Computed values

At the r²SCAN+rVV10 level, WO<sub>3</sub> (tungsten trioxide) [P-42<sub>1</sub>m, no. 113] (-1.5% isotropic strain within the (100) plane) shows an atomic volume of 13.4 Å³ per atom. Experimentally, unstrained WO3 (P21/c) has a volume of 13.24 Å³/atom (diffraction).
According to SevenNet-l3i5 (machine-learned potential), TaW<sub>5</sub> [Cmmm, no. 65] has an atomic volume of 16.4 Å³ per atom.
According to r2SCAN meta-GGA, half-Heusler YPdSb has an atomic volume of 23.7 Å³ per atom.
At the PET-OMAD-S (machine-learned potential) level, ordered GaAs<sub>0.25</sub>P<sub>0.25</sub>Sb<sub>0.5</sub> [I-4, no. 82] shows an atomic volume of 24.6 Å³ per atom.
At the r2SCAN meta-GGA level, SrAl<sub>4</sub>S<sub>7</sub> [C2/c, no. 15] shows an atomic volume of 24.4 Å³ per atom.
According to HSE06 hybrid DFT, AuInBi [P6<sub>3</sub>mc, no. 186] has an atomic volume of 26.7 Å³ per atom.
At the r²SCAN+SOC level, ordered W<sub>0.5</sub>Mo<sub>0.5</sub>PtAl<sub>2</sub> [Pmmm, no. 47] shows an atomic volume of 14.9 Å³ per atom.
At the HISS level, ordered ZrS<sub>1.75</sub>Te<sub>0.25</sub> [R3m, no. 160] shows an atomic volume of 24.8 Å³ per atom.
At the vdW-DF3-opt1 level, orthorhombic ruthenium diboride (+1% isotropic strain within the (100) plane) shows an atomic volume of 9.1 Å³ per atom. In the lab, unstrained RuB2 (Pmmn) shows a volume of 8.97 Å³/atom (diffraction).
At the vdW-DF2 level, ScBr<sub>2</sub>Cl [C2/m, no. 12] shows an atomic volume of 31.2 Å³ per atom.
According to HISS, Cd<sub>3</sub>Al<sub>3</sub>Sb<sub>3</sub>SO<sub>2</sub> [Cm, no. 8] has an atomic volume of 23.7 Å³ per atom.
At the WC level, ordered InP<sub>0.5</sub>As<sub>0.25</sub>Sb<sub>0.25</sub> [P3m1, no. 156] shows an atomic volume of 28.1 Å³ per atom.
At the DFT (PBEsol) level, Pb<sub>3</sub>SeTe<sub>2</sub> [Immm, no. 71] (+2% isotropic strain within the (001) plane) shows an atomic volume of 32.6 Å³ per atom.
According to DFT (PBEsol), YNiGe<sub>2</sub> [Amm2, no. 38] has an atomic volume of 19.7 Å³ per atom.
At the rVV10 level, ordered BeBr<sub>1.5</sub>I<sub>0.25</sub>Cl<sub>0.25</sub> [P1, no. 1] shows an atomic volume of 27.0 Å³ per atom.
At the r2SCAN meta-GGA level, Sc<sub>4</sub>CNO<sub>2</sub> [I4/mmm, no. 139] shows an atomic volume of 11.5 Å³ per atom.
According to SevenNet-l3i5 (machine-learned potential), VCrIr<sub>3</sub>Mn<sub>3</sub> [P-6m2, no. 187] (uniaxial strain ε = +2% along [11-20]) has an atomic volume of 13.0 Å³ per atom.
According to MS1, SrNiSi<sub>2</sub> [R-3m, no. 166] has an atomic volume of 19.1 Å³ per atom.
According to SCAN+rVV10, LaPdSb [F-43m, no. 216] has an atomic volume of 25.8 Å³ per atom.
According to DFT (PBEsol), SrZnO<sub>2</sub> (strontium zinc oxide) [Cmcm, no. 63] has an atomic volume of 13.6 Å³ per atom. Experiment gives SrZnO2 (Pnma) a volume of 13.90 Å³/atom (diffraction).
At the BEEF-vdW level, TiNbCoAl<sub>5</sub> [P4/mmm, no. 123] shows an atomic volume of 15.2 Å³ per atom.
According to HSE06 hybrid DFT, ordered Sn<sub>0.2</sub>Ge<sub>0.2</sub>Si<sub>0.6</sub> [R3m, no. 160] has an atomic volume of 23.3 Å³ per atom.
According to PET-OMAD-S+D3(BJ) (machine-learned potential), ordered InP<sub>0.5</sub>Sb<sub>0.5</sub> [R3m, no. 160] has an atomic volume of 28.8 Å³ per atom.
At the DFT (PBEsol) level, CdSe [Cmc21] shows an atomic volume of 28.1 Å³ per atom. Experimentally, CdSe (P63mc) has a volume of 28.05 Å³/atom (diffraction).
At the r2SCAN meta-GGA level, ordered Sc<sub>2</sub>S<sub>0.5</sub>Se<sub>2.5</sub> [C2/m, no. 12] shows an atomic volume of 23.8 Å³ per atom.
At the r²SCAN+SOC level, TiNb<sub>2</sub> [Cmcm, no. 63] shows an atomic volume of 17.7 Å³ per atom.
According to DFT (PBEsol), Ta<sub>4</sub>Nb<sub>2</sub>C<sub>3</sub> [P3m1, no. 156] has an atomic volume of 13.7 Å³ per atom.
At the HSE12s level, Ni<sub>5</sub>Au [P4/mmm, no. 123] (remark: doubtful: the cell isn't fully relaxed) shows an atomic volume of 13.1 Å³ per atom.
According to DFT (PBEsol), Ag<sub>2</sub>SbS<sub>3</sub> [Imm2, no. 44] has an atomic volume of 22.9 Å³ per atom.
At the HSE12s level, BaMgRh<sub>2</sub>N<sub>2</sub> [P4/mmm, no. 123] shows an atomic volume of 18.1 Å³ per atom.
According to r2SCAN meta-GGA, CuTaO3 [C2/m] has an atomic volume of 13.7 Å³ per atom.
According to r2SCAN meta-GGA, Ag3AuIn8 [Pm-3m] has an atomic volume of 24.0 Å³ per atom.